DFT results

## MgBr2 (space group I-42d), on the lattice of MgCl2
DFT-PBEsol results
remark: without LO-TO splitting
highest phonon wavenumber at q = 0 (without LO–TO splitting): 314 1/cm

## rhombohedral barium titanate (space group R3m), +1.6% biaxial strain in the (0001) plane
DFT-PBEsol results
remark: without LO-TO splitting
highest phonon wavenumber at q = 0 (without LO–TO splitting): 510 1/cm
lab value: unstrained BaTiO3 (R3m): highest zone-centre phonon = 522 cm⁻¹ (single crystal, Raman scattering)

## scheelite-type yttrium orthovanadate (space group I4₁/a)
HSEsol results
calculated E_gap: 4.3 eV
lab value: YVO4 (I41/amd): band gap = 3.8 eV

## KB₂NbO₆ (space group R3̄)
DFT-r2SCAN results
remark: without LO-TO splitting
highest phonon wavenumber at q = 0 (without LO–TO splitting): 1224 1/cm

## ordered ZrTiGe₀.₅Si₀.₅ (space group P4mm)
SOGGA results
electronic density of states near the Fermi level (within about 0.2 eV): 0.856 states/eV per atom

## Sc₂SbSe (space group P4/mmm)
MS-B86bl results
electronic density of states near the Fermi level (within about 0.2 eV): 0.446 states/eV per atom
average band velocity magnitude at EF: 5.612 10⁵ m/s

## FeCrTa₂ (space group Fm3̄m), +3% biaxial strain in the (001) plane
PET-OMat-S (machine-learned potential) results
cell volume per atom: 15 A^3/atom

## PbLaKF₆ (space group P3)
DFT-PBEsol results
K0: 57 GPa

## wurtzite boron phosphide, -1.6% uniaxial strain along [11-20]
GFN1-xTB (tight binding) results
lowest zone-centre optic mode frequency (negative when imaginary): 191.3 1/cm

## Bi₂SrLi₄ (space group R3̄m)
DFT-PBEsol results
effective mass of electrons: 0.32 m_e

## Cu₂InPSe₄ (space group I4̄2m)
vdW-DF-cx results
cell volume per atom: 24 A^3/atom

## ordered In₀.₂₅Ga₀.₂₅Al₀.₅N (space group I4̄), -1.5% biaxial strain in the (001) plane
MS0 results
E_strain: 5.268 meV atom⁻¹
average of the two in-plane principal stresses (tension taken as positive): -4.404 GPa

## ordered Mg₀.₅Cd₀.₅Se₀.₅Te₀.₅ (space group R3m)
BEEF-vdW results
cell volume per atom: 32 A^3/atom

## ScCa₂O₃ (space group Immm)
MACE-MPA-0 (machine-learned potential) results
cell volume per atom: 13 A^3/atom

## cuprite (cuprous oxide), +3% shear strain between [110] and [001]
rigid-ion Morse (force field) results
E_strain: 0.722 meV atom⁻¹
shear component of the stress tensor: 0.599 GPa

## cadmium cyanamide (space group R3̄m), +1.5% biaxial strain in the (11-20) plane
HSE06+BSE results
exciton binding energy (lowest direct state): 0.411 eV
index of refraction n at a wavelength of 589 nm accounting for electron-hole attraction: 2.161

## trigonal silver fulminate (AgNCO) (space group R3̄), at 12 GPa
DFT-HSE06 results
calculated E_gap: 4.2 eV

## Au₂Pd₃Zr (space group Cmmm), -2% biaxial strain in the (001) plane
DFT-PBEsol results
cell volume per atom: 16 A^3/atom

## MgHgSi2P4 (space group I-4)
GLLB-SC results
calculated E_gap: 2.6 eV

## NaYIn2Br6 (space group R3)
SevenNet-0 (machine-learned potential) results
cell volume per atom: 36 A^3/atom

## Ni2CuAl (space group I4/mmm), -1% biaxial strain in the (001) plane
PET-OMat-S (machine-learned potential) results
lowest zone-centre optic mode frequency (negative when imaginary): 193.9 1/cm

## Lu₂Ba₃O₇ (space group I4/mmm)
DFT-HSE06 results
electronic density of states near the Fermi level (within about 0.4 eV): 0.677 states/eV per atom
arithmetic mean of the Voigt and Reuss shear moduli: 41.55 GPa
Young's modulus (Voigt–Reuss–Hill average): 109.2 GPa
elastic stiffness constant C11: 177.3 GPa
elastic stiffness constant C12: 52.11 GPa
elastic stiffness constant C13: 62.86 GPa

## Ag₂YLa (space group Fm3̄m)
DFT-r2SCAN results
heat of formation: -0.3 eV atom⁻¹

## LaYSi₂ (space group Pmc2₁)
DFT-r2SCAN results
cell volume per atom: 24 A^3/atom